{"formula": "CdP2", "sg": "Pna21", "case": "temperature: 300", "measured": "CdP2 (P43212): thermal conductivity = 15 W/(m K) (single crystal, 300 K)", "xc": "Boltzmann equation in PET-MAD, on a structure that the potential relaxed and DFT didn't", "mean LTC at room temperature (phonon Boltzmann equation, machine-learned force field) [W/(m K)]": 7.50, "lattice thermal conductivity along the most conductive direction at room temperature from the Boltzmann transport equation with a machine-learned potential [W/(m K)]": 8.15, "lattice thermal conductivity along the least conductive direction at room temperature (BTE, machine-learned potential) [W/(m K)]": 7.10, "ratio of largest to smallest principal lattice thermal conductivity at room temperature from the phonon Boltzmann equation with a machine-learnt potential": 1.15, "average isotopically pure lattice thermal conductivity at room temperature (BTE, machine-learning potential) [W/(m K)]": 7.65, "mean relative phonon linewidth at room temperature (BTE, machine-learning potential) [%]": 1.10}
{"formula": "SnBiSe3", "sg": "R3m", "xc": "r2SCAN+rVV10", "bulk modulus B [GPa]": 37}
{"formula": "Rb2LiAlF6", "sg": "Fm-3m", "case": "(111) surface", "xc": "DFT-r2SCAN", "valence band maximum below the vacuum level [eV]": 6.87}
{"formula": "Sc2LiO3", "sg": "Immm", "case": "(150) face", "xc": "DFT-r2SCAN", "surface formation energy [J/m^2]": 1.17}
{"formula": "InTiHf2B4", "sg": "P-6m2", "xc": "DFT-PBEsol", "volume [Å3/atom]": 12.1}
{"formula": "RhMg3Y", "sg": "P21/m", "xc": "DFT-r2SCAN", "ΔHf [eV per atom]": -0.38}
{"formula": "GaSc4Ge3O4", "sg": "P-42m", "case": "(112) face", "xc": "DFT-r2SCAN", "surface formation energy [J/m^2]": 1.03}
{"formula": "La2ZrTiO4N2", "sg": "P21", "xc": "DFT-r2SCAN", "volume [Å3/atom]": 13.3}